Calculated properties

r2SCAN meta-GGA gives trigonal BeSb2 [P-3m1] a volume of 26 Å³/atom.
r2SCAN meta-GGA gives orthorhombic LuCmO3 [Pnma] a volume of 14 Å³/atom.
r2SCAN meta-GGA predicts that Ag3P2O7 [Cmm2] has a volume of 16 Å³/atom.
r2SCAN+rVV10 gives Rb3Zn6Ge2Sb4 [I4/mmm] a volume of 26 Å³/atom.
r2SCAN meta-GGA gives tetragonal SrBeO2 [I-42d] a volume of 11 Å³/atom.
r2SCAN meta-GGA gives TaVRu2 [Fm-3m] a volume of 15 Å³/atom.
r2SCAN+U predicts that tetragonal KCoF4 [P4/mbm] has a volume of 14 Å³/atom.
r2SCAN meta-GGA gives orthorhombic CsWSbO6 [Imma] a volume of 15 Å³/atom.
r2SCAN+rVV10 predicts that tetragonal GaAlTe5 [I-4] has a volume of 32 Å³/atom.
When Cs2SiF6 (Fm-3m) is measured, the volume is 19.52 Å³/atom (diffraction). r2SCAN meta-GGA gives hexagonal Cs2SiF6 [P63mc] a volume of 18 Å³/atom.
HSEsol predicts that monoclinic FrTlLu2Se4 [P2/m] has a volume of 29 Å³/atom.
Experimentally, VF2 (P42/mnm) has a volume of 12.44 Å³/atom (diffraction). DFT (PBE) predicts that rutile-type VF2 has a volume of 13 Å³/atom.
DFT (PBE) predicts that orthorhombic Be7B11 [C222] has a volume of 7 Å³/atom.
r2SCAN meta-GGA predicts that tetragonal KLuTa2O7 [I-4m2] has a volume of 14 Å³/atom.
r2SCAN meta-GGA gives trigonal CsPd3Tl3Pb2 [P-3m1] a volume of 30 Å³/atom.
r2SCAN meta-GGA gives triclinic Ag2CdO4 [P-1] a volume of 15 Å³/atom.
r2SCAN+U predicts that triclinic Mn3F7 [P-1] has a volume of 13 Å³/atom.
r2SCAN+rVV10 predicts that orthorhombic RbCuHfTe3 [Cmcm] has a volume of 30 Å³/atom.
r2SCAN+rVV10 gives cubic CsBiCl6 [Fm-3m] a volume of 51 Å³/atom.
r2SCAN meta-GGA gives rhombohedral Pb2FeSbO6 [R3] a volume of 13 Å³/atom.
When RbIO3 (Pm-3m) is measured, the volume is 18.47 Å³/atom (diffraction). r2SCAN+rVV10 gives rhombohedral RbIO3 [R3m] a volume of 18 Å³/atom.
r2SCAN meta-GGA predicts that hexagonal HfIrBe [P-62m] has a volume of 14 Å³/atom.
r2SCAN+U gives Li4Mn5O11 [P-1] a volume of 9 Å³/atom.
r2SCAN+U predicts that monoclinic CoMnF4 [Pm] has a volume of 12 Å³/atom.
r2SCAN+rVV10 predicts that monoclinic TlLu2CuS4 [P2/m] has a volume of 22 Å³/atom.
r2SCAN+U gives Cs2MgNiO4 [I-4] a volume of 18 Å³/atom.
r2SCAN meta-GGA predicts that monoclinic RbKSn2 [C2/c] has a volume of 42 Å³/atom.
r2SCAN+rVV10 predicts that orthorhombic TaNiAl [Cmcm] (spin-paired calculation) has a volume of 14 Å³/atom.
In the lab, Ni3S4 (Fd-3m) shows a volume of 15.10 Å³/atom (diffraction). DFT (PBEsol) predicts that polydymite (Ni3S4) has a volume of 14 Å³/atom.
r2SCAN meta-GGA gives rhombohedral PbGeF6 [R-3m] a volume of 13 Å³/atom.
r2SCAN meta-GGA predicts that tetragonal PuF4 [I41/amd] has a volume of 15 Å³/atom.
Experimentally, BaIr2P2 (I4/mmm) has a volume of 19.58 Å³/atom (diffraction). r2SCAN meta-GGA gives tetragonal BaIr2P2 [I4/mmm] a volume of 20 Å³/atom.